Simulation summary

With revTPSS, we obtain for rhodochrosite (MnCO₃) in R-3c a bulk modulus of 101 GPa. Experimentally, MnCO3 (R-3c) has a bulk modulus of 114 GPa (rhodochrosite, 300 K).
With RPA, we obtain for Cs2AgBiBr6 in Fm-3m (on the r2SCAN+rVV10 structure) a bulk modulus of 26 GPa. In experiments on it, the bulk modulus is 27.3 GPa.
With r2SCAN0, Reuss's bound, as under hydrostatic pressure, we obtain for siderite (FeCO₃) in R-3c a bulk modulus of 125 GPa. When it is measured, the bulk modulus is 117 GPa.
Calculations on chalcopyrite CuAlS2 in I-42d with HSE06 hybrid DFT yield a bulk modulus of 81 GPa. When CuAlS2 (I-42d) is measured, the bulk modulus is 94 GPa (chalcopyrite).
With GGA-PBE, we obtain for smithsonite (ZnCO₃) in R-3c a bulk modulus of 114 GPa. Experiment gives it a bulk modulus of 124 GPa.
With r2SCAN0, we obtain for h-HoMnO₃ a bulk modulus of 186 GPa.
With revPBE, we obtain for Bi₂Ge₃O₉ in P6₃/m a bulk modulus of 24 GPa.
With PET-OMat, Reuss's bound at 300 K, on a structure that the potential relaxed and DFT didn't, we obtain for monoclinic InTaO₄ a bulk modulus of 162 GPa. In the lab, it shows a bulk modulus of 179 GPa (powder, X-ray diffraction under pressure).
With MS2, we obtain for diopside (CaMgSi₂O₆) in C2/c a bulk modulus of 115 GPa. When it is measured, the bulk modulus is 116.4 GPa (diopside, 298 K, adiabatic).
With HSE06 hybrid DFT, we obtain for antifluorite Mg₂Sn in Fm-3m a bulk modulus of 46 GPa. In the lab, it shows a bulk modulus of 41.3 GPa (single crystal, from measured single-crystal elastic constants).
With PBE0, we obtain for hexagonal La₂O₃ in P-3m1 a bulk modulus of 123 GPa. Experimentally, it has a bulk modulus of 113 GPa (powder, high-pressure equation of state).
With B3LYP, we obtain for Ca2Fe2O5 in Pnma a bulk modulus of 130 GPa.
Calculations on LiCaAlF₆ in P-31c with HSE06 hybrid DFT yield a bulk modulus of 70 GPa.
With PBE0, we obtain for Mn₃Al₂Si₃O₁₂ in Ia-3d a bulk modulus of 177 GPa. When it is measured, the bulk modulus is 171.8 GPa (garnet, 298 K, adiabatic, Hill average from single-crystal constants, resonance).
Calculations on cubic CdF₂ with OFR2 yield a bulk modulus of 112 GPa. In the lab, CdF2 (Fm-3m) shows a bulk modulus of 105.4 GPa (adiabatic).
With HSEsol, we obtain for Mg₃Al₂Si₃O₁₂ in Ia-3d a bulk modulus of 180 GPa. Experiment gives it a bulk modulus of 173 GPa (pyrope).
With r2SCAN meta-GGA, we obtain for thenardite-type Cd₂SiO₄ a bulk modulus of 129 GPa. Measurements on it find a bulk modulus of 119.5 GPa (thenardite structure, high-pressure structure refinement).
With r2SCAN0, we obtain for powellite (CaMoO₄) a bulk modulus of 87 GPa. Experimentally, it has a bulk modulus of 81.5 GPa (powellite (scheelite type), K' fixed at 4, high-pressure X-ray diffraction).
With RPBE, we obtain for rhombohedral B4C in R-3m a bulk modulus of 218 GPa. In the lab, it shows a bulk modulus of 253.7 GPa (298 K).
Calculations on LiGdF₄ in I4₁/a with BLYP yield a bulk modulus of 72 GPa. When it is measured, the bulk modulus is 76 GPa (Birch-Murnaghan fit).
With MS2, we obtain for ZnSO4·7H2O in P212121 a bulk modulus of 27 GPa.
With vdW-DF2, we obtain for cubic perovskite SrTiO₃ a bulk modulus of 160 GPa. In experiments on it, the bulk modulus is 177 GPa (cubic perovskite, 298 K).
Calculations on zinc-blende AlAs with B3LYP yield a bulk modulus of 69 GPa. When AlAs (F-43m) is measured, the bulk modulus is 74 GPa (X-ray diffraction in a diamond anvil cell).
Calculations on rock-salt AgCl in Fm-3m with SCAN yield a bulk modulus of 53 GPa. In experiments on it, the bulk modulus is 44.5 GPa (single crystal, 260 K, from single-crystal elastic constants).
Calculations on chalcopyrite CuGaTe₂ in I-42d with OFR2 yield a bulk modulus of 58 GPa. In experiments on it, the bulk modulus is 51.5 GPa (from speeds of sound).
With SCAN, we obtain for inverse spinel MgIn₂S₄ in Imma a bulk modulus of 77 GPa.
Calculations on A15 Cr₃Si with HSEsol yield a bulk modulus of 104 GPa.
With revPBE, we obtain for CaB₆ in Pm-3m a bulk modulus of 144 GPa. As measured, CaB6 (Pm-3m) has a bulk modulus of 170 GPa (powder, synchrotron XRD in a diamond anvil cell at room temperature).
Calculations on BaMnF4 in Cmc21 with GGA-PBEsol yield a bulk modulus of 57 GPa.
Calculations on matlockite-type PbBrF with rVV10 yield a bulk modulus of 48 GPa.
Calculations on C in Fd-3m with r2SCAN meta-GGA yield a bulk modulus of 453 GPa. Experiment gives it a bulk modulus of 443 GPa (diamond, 298 K).
With r2SCAN+rVV10, we obtain for alpha-MoSi₂ a bulk modulus of 223 GPa. Experiment gives MoSi2 (I4/mmm) a bulk modulus of 210 GPa.